Calculated properties

According to HSE06 hybrid DFT, the (100) facet of Sc$_{2}$Ga$_{3}$AlN$_{6}$ [No. 12] (9.1 Å thick) has an electron affinity χ of 2.45 eV.
At the r2SCAN+D4 level, MgHg$_{2}$ZnTe$_{4}$ [No. 160] shows a theoretical electronic band gap of 0.34 eV.
According to PBEsol+D3(BJ), BaZnOS [No. 156] has a theoretical maximum bandgap in the neighbourhood of the Fermi energy of 2.086 eV and a theoretical energy gap between occupied and unoccupied states of 2.086 eV. Experimentally, BaZnOS (Cmcm) has a band gap of 3.9 eV (powder, diffuse reflectance).
At the EAM (force field) level, ZrPt4Pd [Cmcm] shows a cell volume per atom of 16.5 A^3/atom.
According to DFT (PBEsol), a neutral lithium self-interstitial (Li$_{i}$) in LiH$_{2}$SeI [No. 51] (relative to the pure elements, supercell of 40 atoms) has a formation energy of -0.33 eV.
At the HSE06 hybrid DFT level, Ge$_{5}$As [No. 12] shows a cell volume per atom of 19.4 A^3/atom.
At the DFT-LDA level, a neutral arsenic antisite on the indium site (As$_{In}$) (site 2 of 3) in In$_{3}$AlN$_{3}$As [No. 156] (32-atom supercell) shows a near-Fermi-level density of states (DOS, window half-width ≈ 0.4 eV) of 0.090 states/eV per atom.
According to DFT-LDA, Mg6AgAl [Fmmm] has a near-Fermi-level density of states (DOS, window half-width ≈ 0.4 eV) of 0.414 states/eV per atom.
According to v2-sregTM, Fe$_{2}$CoPt$_{3}$ [No. 123] has a near-Fermi-level density of states (DOS, window half-width ≈ 0.4 eV) of 0.757 states/eV per atom, a spin polarisation near the Fermi level of -48.84 % and a largest atomic spin magnetic moment of 3.003 Bohr magnetons.
According to DFT (PBEsol), the (110) facet of VCr [No. 74] (3.5 Å thick) (remark: doubtful) has a surface energy per unit area of 3.34 J/m².
According to HSE06 hybrid DFT, a vanadium atom occupying a silicon lattice site (site 2 of 4) in SiO$_{2}$ [No. 1] (1/16 substitution) (remark: doubtful) has a theoretical maximum bandgap in the neighbourhood of the Fermi energy of 3.134 eV. When undoped SiO2 (phase not stated) is measured, the band gap is 8.95 eV.
At the HSEsol level, the (11$\bar{2}$0) facet of CaMg$_{2}$AsSb [No. 156] (9.0 Å thick) shows a theoretical electronic band gap of 1.69 eV.